DFT results

K3Sr5Nb4V4O24 [C2], (11-1) surface by r2SCAN -> surface energy σ 0.96 J/m^2
cobalt(II) fluoride [Pbcn] by r²SCAN+U -> volume per atom 11.6 A^3/atom; vs observed: CoF2 (P42/mnm): volume 11.68 Å³/atom (diffraction)
RuPtCu2O5 [P-1] by r2SCAN -> largest atomic magnetic moment 0.74 Bohr magnetons, saturation magnetization 0.01 T, absolute spin polarisation at the Fermi level 28 %
corundum-type Nb2Mg4O9 by r2SCAN -> volume per atom 10.8 A^3/atom; vs observed: volume 10.79 Å³/atom (diffraction)
Li2Zn6MnFeO14C2 [P1] by r²SCAN+U -> volume per atom 11.2 A^3/atom
CoFe5Ge2 [Pn-3m] by r2SCAN -> volume per atom 11.8 A^3/atom
SnInAu2ScTh [P3m1] by r2SCAN -> bulk elastic modulus 91 GPa
Ag2SrF4 [I4/mmm] by HSE06 -> calculated minimum direct band gap 2.08 eV, calculated electronic band gap Eg with SOC included 1.91 eV
Pd3SrSi5 [R3m] by r2SCAN -> volume per atom 18.9 A^3/atom
W5Si3-type Cr5Si3, (211) facet by r2SCAN -> vacuum work function 4.61 eV
PtFr2Sb2 [Cmcm] by r2SCAN -> theoretical density 7.01 g/cc, decomposition energy ΔEd (compound minus competing phases) -23 meV/atom
bismuth indate [R3c], (0001) facet by r2SCAN (remark: may be polar) -> surface energy σ 1.16 J/m^2
Zn2HfMg [Pmmn] by PBEsol -> volume per atom 17.7 A^3/atom
ordered In0.5Al0.5N [Pna2_1], (010) facet by r2SCAN -> surface energy σ 1.95 J/m^2
Cu3TiSi3 [P6/mmm] by r2SCAN -> formation energy per atom -0.09 eV/atom
Fe4CdSr3O12 [I4/mmm] by r2SCAN -> formation energy per atom -2.03 eV/atom
CaCoCH [P4_2/mmc] by r2SCAN -> magnetization M 0.00 μB per atom
ZnRu2Ba2Sb4 [P-4m2] by r2SCAN -> volume per atom 26.7 A^3/atom
SnGe2O5 [P-3] by r²SCAN+rVV10 -> volume per atom 12.6 A^3/atom
zinc tin antimonide [F-43m] by r²SCAN+rVV10 -> magnetization M 0.00 μB per atom
CmPS3 [P2_1/c] by r²SCAN+rVV10 -> volume per atom 22.3 A^3/atom
SiAs2Se7 [P6_3mc] by r²SCAN+rVV10 -> formation energy per atom 0.05 eV/atom
LaKGe [Pnma] by r2SCAN -> magnetization M 0.00 μB per atom
Mn4Ti3Sc [Im-3m], (310) facet by r2SCAN -> surface energy σ 1.57 J/m^2
VO [P63/mmc] by r²SCAN+U -> volume per atom 10.0 A^3/atom; vs observed: VO (Fm-3m): volume 8.57 Å³/atom (diffraction)
CaC2As2 [P-1] by r2SCAN -> decomposition energy ΔEd (compound minus competing phases) 71 meV/atom, DOS at the Fermi level 0.15 per eV per atom
orthorhombic perovskite scandium chromite by r2SCAN -> shear modulus 107 GPa, Young modulus 276 GPa
La2ZnNiS6 [P4/mnc] by r²SCAN+rVV10 -> theoretical density 5.00 g/cc, decomposition energy ΔEd (compound minus competing phases) 237 meV/atom, E_coh per atom 4.72 eV/atom
B3NO6 [C2] by HSE06 -> calculated band gap 2.97 eV
MnSrO2 [P3m1] by r²SCAN+U -> theoretical density 4.64 g/cc, decomposition energy ΔEd (compound minus competing phases) 138 meV/atom
MnWSiS6 [P3m1] by r²SCAN+rVV10 -> formation energy per atom -0.78 eV/atom
PbPd8 [I4/mmm] by linear response in r²SCAN -> r2SCAN electron-phonon coupling strength 0.26